Zn2ZrN2 (space group P-3m1) by SG4 (remark: without LO-TO splitting) => top zone-centre optical mode 513 cm^-1
Sc2Pd3In2 (space group R-3m) by MACE-MPA-0 (machine-learned potential) (remark: without LO-TO splitting) => top zone-centre optical mode 193 cm^-1
PtNi2Si4 (space group R-3m), at 3 GPa by PBEsol (remark: without LO-TO splitting) => top zone-centre optical mode 395 cm^-1
Ag2CaPbBr6 (space group R3) by PBEsol (remark: without LO-TO splitting) => top zone-centre optical mode 177 cm^-1
Nb3W2Mo (space group P2/m), +1.5% uniaxial deformation along [001] by r²SCAN (remark: without LO-TO splitting) => top zone-centre optical mode 242 cm^-1
NiPt (space group P4/mmm), lattice parameters set to RuPt values by HSE06 (remark: without LO-TO splitting) => top zone-centre optical mode 189 cm^-1
tantalum disulfide (space group P-3m1), lattice parameters set to TaSe2 values by vdW-DF-cx (remark: without LO-TO splitting) => top zone-centre optical mode 351 cm^-1 [expt.: unstrained TaS2 (2H, P63/mmc): highest zone-centre phonon = 400 cm⁻¹ (Raman spectroscopy)]
Au3NbTe4 (space group P-43m) by LDA (remark: without LO-TO splitting) => top zone-centre optical mode 227 cm^-1
In3AlAs4 (space group R3m) by PBEsol (remark: without LO-TO splitting) => top zone-centre optical mode 349 cm^-1
Sr2MnWO6 (space group I4/m) by r²SCAN (remark: not the ground state; without LO-TO splitting) => top zone-centre optical mode 811 cm^-1 [expt.: Sr2MnWO6 (P21/c): highest zone-centre phonon = 830 cm⁻¹ (powder, Raman)]
YScCu2O2Te2 (space group P4mm), lattice parameters set to YScCu2O2Se2 values by r²SCAN (remark: without LO-TO splitting) => top zone-centre optical mode 558 cm^-1
Sc2Se2Te (space group Immm) by PBEsol (remark: without LO-TO splitting) => top zone-centre optical mode 253 cm^-1
NbMoCu (space group P4/nmm) by PBEsol (remark: without LO-TO splitting) => top zone-centre optical mode 253 cm^-1
MgScAu2Si2 (space group P-6m2) by PBEsol (remark: without LO-TO splitting) => top zone-centre optical mode 341 cm^-1
ZrVSi (space group P4/nmm) by r²SCAN (remark: without LO-TO splitting) => top zone-centre optical mode 383 cm^-1
Nb2TiNi (space group P4mm) by MACE-MPA-0 (machine-learned potential) (remark: without LO-TO splitting) => top zone-centre optical mode 220 cm^-1
Lu10PN (space group P2/m) by PBEsol (remark: without LO-TO splitting) => top zone-centre optical mode 427 cm^-1
K2Li2SeTe (space group P4mm), -2.4% uniaxial deformation along [110] by r²SCAN (remark: without LO-TO splitting) => top zone-centre optical mode 356 cm^-1
Li5VO5 (space group C2/m) by CAM-B3LYP (remark: without LO-TO splitting) => top zone-centre optical mode 750 cm^-1
Mg2Cu3Bi (space group R-3m) by MACE-MPA-0 (machine-learned potential) (remark: without LO-TO splitting) => top zone-centre optical mode 261 cm^-1
Hg4S2SeTe (space group R3m) by PET-MAD-S 1.6 (machine-learned potential) (remark: without LO-TO splitting) => top zone-centre optical mode 268 cm^-1
MgTiPtCu (space group F-43m) by PBEsol (remark: without LO-TO splitting) => top zone-centre optical mode 309 cm^-1
TaWNb4 (space group Cmmm) by PBEsol (remark: without LO-TO splitting) => top zone-centre optical mode 218 cm^-1
YNaSTe (space group R3m) by HSE06 (remark: without LO-TO splitting) => top zone-centre optical mode 255 cm^-1
Mg2YAg (space group F-43m) by PET-OMAD-S (machine-learned potential) (remark: without LO-TO splitting) => top zone-centre optical mode 245 cm^-1
Ba2ReH7 (space group Cm) by PBEsol (remark: without LO-TO splitting) => top zone-centre optical mode 1999 cm^-1
TaIrSi (space group F-43m) by PET-MAD-S 1.6 (machine-learned potential) (remark: without LO-TO splitting) => top zone-centre optical mode 303 cm^-1
W5Al (space group P4/mmm) by r²SCAN (remark: without LO-TO splitting) => top zone-centre optical mode 329 cm^-1
hexagonal zinc sulphide by PBEsol (remark: without LO-TO splitting) => top zone-centre optical mode 338 cm^-1 [expt.: ZnS (F-43m): highest zone-centre phonon = 277.5 cm⁻¹ (16 K, Raman scattering)]
SnSi2Ge2 (space group Cm), at 1.5 GPa by GFN1-xTB (tight binding) (remark: without LO-TO splitting) => top zone-centre optical mode 386 cm^-1
lithium peroxide (space group P-6m2) by PBEsol (remark: without LO-TO splitting) => top zone-centre optical mode 839 cm^-1 [expt.: LiO (P63/mmc): highest zone-centre phonon = 790 cm⁻¹ (powder, Raman)]
strontium zinc oxide (space group R-3m) by PET-OMAD-S (machine-learned potential) (remark: without LO-TO splitting) => top zone-centre optical mode 758 cm^-1